intermetallic MnFe₂(101̄0) (#164) (film 13.6 angstroms in thickness) was studied in PBEsol, where its surface energy σ equals 3.17 J m⁻².
Within rSCAN, a neutral vacancy on the Si sublattice (next to 4 Ge, 1 Si and 5 W) in W₃Ge₂Si₄ (#42) (vs. pure elements, 27 atoms/cell) (remark: doubtful: it includes the strain energy of another functional's geometry) is found to have a defect formation energy of 1.86 eV.
HfSiO₄ (hafnium orthosilicate) (#141) was studied in PBE0, where its computed band gap E_g equals 8.04 eV. In the lab, HfSiO4 (amorphous) shows a band gap of 6.0 eV.
Within rev-vdW-DF2, a neutral Si-on-C antisite defect (site 1 of 2) in SiC (carborundum) (#187) (supercell size: 36 atoms, chemical potential limit: Si-rich) is found to have a defect formation energy of 2.49 eV.
A neutral Al-on-Ti antisite (next to 6 Al, 2 Ga and 4 Ti) in Ti6GaAl5 (C2/m) (36-atom cell) was studied in PBEsol, where its mean radial displacement of the defect's first coordination shell (positive outward) equals -0.009 Å and its displacement d_max of the most displaced host atom equals 0.073 Å.
ordered TiSi₀.₅Ge₁.₅(100) (#5) (film 8.7 angstroms in thickness) was studied in r²SCAN, where its computed band gap E_g equals 0.00 eV.
MoSi2-type Au2Al (I4/mmm) was studied in r²SCAN, where its N(E) within ~0.2 eV of E_F equals 0.226 states/eV per atom and its ⟨v_F⟩ equals 12.27 10⁵ m/s.
Within rev-vdW-DF2, a neutral Se-on-Mo antisite defect (next to 6 Se) in MoSeTe (#187) (vs. pure elements, 24 atoms/cell) is found to have a defect formation energy of 4.30 eV.
Within r²SCAN, the (11-20) surface of Al2O3 (R3m) (4.5 Å film) is found to have a computed E_g (direct) of 3.840 eV. As measured, bulk Al2O3 (α, R-3c) has a band gap of 8.8 eV (300 K).
Within PBE, As substituting for Te (next to 6 Sn) in tin lead telluride Sn₃PbTe₄ (#221) (sublattice concentration 1/16) (remark: doubtful) is found to have an energy of substitution of 0.66 eV.
The (100) surface of tantalum niobium tungsten carbide Ta₂Nb₃WC₆ (#12) (film 9.4 angstroms in thickness) was studied in PBE, where its N(E) within ~0.2 eV of E_F equals 0.387 states/eV per atom.
A (0001) film of Nb2Mn (about 11 Å thick ({111} on the underlying cubic axes)) was studied in PBEsol, where its N(E) within ~0.2 eV of E_F equals 1.030 states/eV per atom.
ordered Hg₀.₅Zn₀.₅S(112̄0) (#156) (film 3.9 angstroms in thickness) was studied in LDA, where its electron affinity equals 3.52 eV.
The (100) surface of epsilon-Ag3Sn (Pmmn) (11.9 Å film) was studied in PBE (remark: doubtful: it includes the strain energy of another functional's geometry), where its surface energy σ equals 0.49 J m⁻².
Within rev-vdW-DF2, a neutral vacancy on the Mo sublattice (site 4 of 4) in MoSTe (#156) (supercell of 36 atoms) is found to have a mean radial displacement of the defect's first coordination shell (positive outward) of -0.083 Å and a displacement d_max of the most displaced host atom of 0.109 Å.
Within SevenNet-0 (machine-learned potential), PdPt3 (Pm-3m) is found to have a shear sound speed (polycrystalline) of 1.632 km s⁻¹ and a Debye temperature Θ_D from the average sound velocity of 219.7 K.
the silver copper bromide AgCuBr₂ (#160) was studied in PBE, where its CBM effective mass equals 0.14 m_e.
Within r²SCAN, a neutral N-on-C antisite defect in Hf₃CN₂ (#139) (supercell of 30 atoms) is found to have a mean radial displacement of the defect's first coordination shell (positive outward) of 0.016 Å and a displacement d_max of the most displaced host atom of 0.022 Å.
Pb substituting for Al in GaAlO3 (P-1) (1 in 6) was studied in PBE+D3(BJ), where its computed widest band gap in the vicinity of the Fermi level equals 1.621 eV and its computed electronic gap between occupied and empty levels equals 0.000 eV. Measurements on GaAlO3 (alloy, R-3c) find a band gap of 6.45 eV (film, XPS energy-loss onset).
A two-dimensional crystal of WSeTe (#160) (N = 3 layers) was studied in LDA (remark: doubtful), where its electron affinity equals 3.32 eV.
Within EAM (force field), intermetallic NiAl₅ (#10) (remark: without LO-TO splitting) is found to have a highest phonon wavenumber at q = 0 (without LO–TO splitting) of 391 1/cm.
Within PBEsol, Zr substituting for Sc in scandium aluminum oxide ScAl₃O₆ (#146) (sublattice concentration 1/4) is found to have a cell length a of 4.941 Å, a length of lattice vector c of 13.23 Å, an average nearest-neighbor distance at the 6-coordinate dopant site of 2.150 Å and a relative change in volume per atom of 0.862 %.
ordered Ge₀.₅Si₀.₅O₂(100) (#31) (film 8.4 angstroms in thickness) was studied in HSE06@PBE, where its computed band gap E_g equals 2.90 eV.
GeSiN₂O (#9) was studied in r2SCAN+rVV10 (remark: doubtful: it includes the strain energy of another functional's geometry), where its ΔE_f equals -1.30 eV/atom.
Within PET-OMAD-S (machine-learned potential), Hg2Zn3S4Se (R3m) is found to have a C44 of 20.89 GPa.
Within PBEsol, intermetallic AgAu (#123) is found to have a density ρ of 15.10 g/cm3, an average nearest-neighbor distance of 2.851 Å, an average distance between Ag and its 12 nearest neighbours of 2.873 Å and an average distance between Au and its 12 nearest neighbours of 2.873 Å.
ordered PdSe₀.₂₅S₁.₇₅ (#146) was studied in SevenNet-0 (machine-learned potential), where its ΔE_f equals -0.21 eV/atom.
Si substituting for Ga in In3GaSe3S (P3m1) (1 in 4) was studied in PBE+D3(BJ) (remark: doubtful), where its total spin magnetic moment of the cell equals 0.327 Bohr magnetons and its highest spin magnetic moment among all atomic sites equals 0.028 Bohr magnetons.
Within PET-OMAD-S (machine-learned potential), ordered In₀.₂₅Al₀.₇₅P₀.₂₅As₀.₇₅ (#6) is found to have a cell volume per atom of 23.4 Å³/atom.
Within PBE, ordered In₀.₅Ga₀.₅P₀.₇₅As₀.₂₅(112̄0) (#160) (film 4.1 angstroms in thickness) is found to have an ionisation energy of 5.44 eV.
Within PBE, a neutral H interstitial defect in ordered Ta₀.₈Nb₀.₂C (#12) (supercell of 30 atoms) is found to have a N(E) within ~0.4 eV of E_F of 0.307 states/eV per atom.
Within r²SCAN, La substituting for Ca in novgorodovaite (CaCH₂O₃Cl) (sublattice concentration 1/4) is found to have a cell length a of 9.851 Å, a b-axis lattice constant of 7.314 Å, a length of lattice vector c of 7.054 Å, an average nearest-neighbor distance at the 6-coordinate dopant site of 2.512 Å and a relative change in volume per atom of 2.468 %.